ordered Sc0.5Ga0.5N [P3m1, no. 156], +4.5% equibiaxial strain in (11-20), other strain components zero by WC -> calculated band gap 1.73 eV
titanium vanadium oxide TiV3O8 [Cm, no. 8], -1.2% equibiaxial strain in (001) by rSCAN -> calculated band gap 0.00 eV
KAgTe [P4/nmm], +1% uniaxial strain along [100] by HSE03 -> calculated band gap 1.43 eV
ordered Ga0.25Al0.75N [P3m1, no. 156] by GW (G0W0 from PBE) -> calculated band gap 4.83 eV; vs expt.: Ga0.25Al0.75N (alloy, wurtzite, P63mc): band gap = 5.25 eV (film, 300 K, deep-UV photoluminescence)
zincblende BeO, +1.6% equibiaxial strain in (111) by r2SCAN -> calculated band gap 7.63 eV; vs expt.: unstrained BeO (wurtzite, P63mc): band gap = 10.6 eV
diamond (C), +3.6% equibiaxial strain in (001) by GW (G0W0 from PBE) -> calculated band gap 4.21 eV; vs expt.: unstrained C (diamond, Fd-3m): band gap = 5.3 eV (300 K)
pyrite-type RuS2 [Pa-3] by TPSS -> calculated band gap 0.76 eV; vs expt.: band gap = 1.4 eV
ordered Ga0.2Al0.8P [Imm2, no. 44], under 1.5 GPa pressure by SCAN -> calculated band gap 1.86 eV
indium gallium aluminum nitride In4GaAl3N8 [Cm, no. 8], +0.5% equibiaxial strain in (001) by PW91 -> calculated band gap 0.78 eV
In2NP [R3m] by PBEsol -> calculated band gap 0.00 eV
calcium zinc phosphide CaZn2P2 [P-3m1, no. 164], -1% equibiaxial strain in (0001) by PBEsol0 -> calculated band gap 2.09 eV
barium hafnium tin oxide Ba3HfSn2O9 [P4/mmm, no. 123], -2% equibiaxial strain in (001) by mBJ -> calculated band gap 3.30 eV